First-principles data

SnMgSiGeN$_4$ in Cm, +2% (001) biaxial strain, out-of-plane dimension fixed by LDA => electron band mass 0.55 mₑ
BiAlO$_3$ in P6$_3$/mmc, at the lattice parameters of InAlO$_3$ by HSE06@PBE => computed E$_g$^dir 2.892 eV
B2 CoFe by PBEsol => density of states N(E) averaged over approximately E$_F$ ± 0.2 eV 0.826 states/eV per atom, mean magnitude of the group velocity on the Fermi surface 3.617 10⁵ m/s, DOS spin polarization near E$_F$ -62.22 %, Voigt–Reuss–Hill shear modulus 98.72 GPa, VRH Young's modulus 256.9 GPa, elastic constant C$_{11}$ 290.5 GPa
LaYAl$_2$O$_6$ in P4/mmm by r²SCAN => lowest q = 0 optical phonon frequency ν$_{opt}$ (minus sign if imaginary) -68.03 cm-1
Mo2SSe2Te in P-3m1 by PBE+D3(BJ) => hole effective mass (harmonic mean over directions) 2.127 mₑ
Ga$_7$PAs$_6$ in R3m by r²SCAN (remark: doubtful: it includes the strain energy of another functional's geometry) => E$_{form}$ -0.45 eV atom⁻¹
AlCu in P$\bar{6}$m2, -1% axial strain in the [1$\bar{1}$00] direction by AM05 => density of states N(E) averaged over approximately E$_F$ ± 0.2 eV 0.237 states/eV per atom, mean magnitude of the group velocity on the Fermi surface 8.253 10⁵ m/s, strain energy E$_s$ 0.282 meV/atom, tension-positive uniaxial stress -0.955 GPa
ScGe$_2$SbTe$_5$ in P3m1, +1.5% (0001) biaxial strain, out-of-plane dimension fixed by HSEsol => computed band gap E$_g$ 0.67 eV
β-NaS in P6$_3$/mmc by PET-OMAD-S (machine-learned potential) => volume 21.7 Å3/atom [experiment: NaS (R-3m): volume 26.23 Å³/atom (diffraction)]
ordered Si$_{0.5}$Ge$_{0.5}$O$_2$ in Cmmm by LDA => lowest q = 0 optical phonon frequency ν$_{opt}$ (minus sign if imaginary) 182.7 cm-1
ordered Zr$_{0.2}$Ti$_{0.8}$N in I4/m, +1.2% axial strain in the [100] direction by PBE => density of states N(E) averaged over approximately E$_F$ ± 0.2 eV 0.442 states/eV per atom, strain energy E$_s$ 2.018 meV/atom, tension-positive uniaxial stress 5.330 GPa
ordered Mg$_{0.25}$Zn$_{0.75}$S in P3m1 by LDA => E$_{form}$ -1.05 eV atom⁻¹
AgMn3N in P-4m2, #115, under biaxial strain of -1.5% in the (001) plane by r²SCAN => net magnetic moment μ 0.00 μB/atom
WTe$_2$, two-dimensional structure by PBEsol => computed band gap E$_g$ 1.18 eV
TaP in P$\bar{6}$m2 by PBE => volume 15.9 Å3/atom
FeZn$_3$C$_4$ in Immm by PBEsol => longest Zn–neighbour distance in the first coordination sphere 2.824 Å
MgCdZnO3 in P3m1, +1.5% uniaxial strain along [1-100] by PBE => a 3.168 Å, cell parameter along the c axis 7.771 Å, density 6.214 g/cm³, average nearest-neighbour interatomic distance 2.186 Å, minimum first-shell distance around Mg 2.145 Å, longest Mg–neighbour distance in the first coordination sphere 2.184 Å
Zn2SSe in P3m1 by revPBE+D3 => volume 20.7 Å3/atom
K2AgBi in Cmcm, +1.5% uniaxial strain along [100] by PET-OMAD-S (machine-learned potential) => strain energy E$_s$ 0.757 meV/atom, tension-positive uniaxial stress 0.453 GPa
Mg2LaTaO6 in R-3, -1% biaxial strain in the (0001) plane by HSE06@PBE => computed band gap E$_g$ 6.27 eV
HfSn$_3$O$_8$ in C222, at the lattice parameters of HfTi$_3$O$_8$ by HSE06 => computed E$_g$^dir 5.604 eV
ordered LiCa$_{0.5}$Sr$_{0.5}$H$_3$ in P4/mmm by PBEsol => Voigt–Reuss–Hill shear modulus 52.66 GPa, VRH Young's modulus 115.9 GPa, elastic constant C$_{11}$ 124.0 GPa, elastic constant C$_{12}$ 11.11 GPa, elastic constant C$_{13}$ 9.61 GPa
LuCuSn in P6$_3$mc by PBEsol => density of states N(E) averaged over approximately E$_F$ ± 0.2 eV 0.157 states/eV per atom
CaPd2Ge2 in I4/mmm, -1.5% biaxial strain in the (001) plane by PBE => density of states N(E) averaged over approximately E$_F$ ± 0.2 eV 0.536 states/eV per atom, mean biaxial stress (tension positive) -1.149 GPa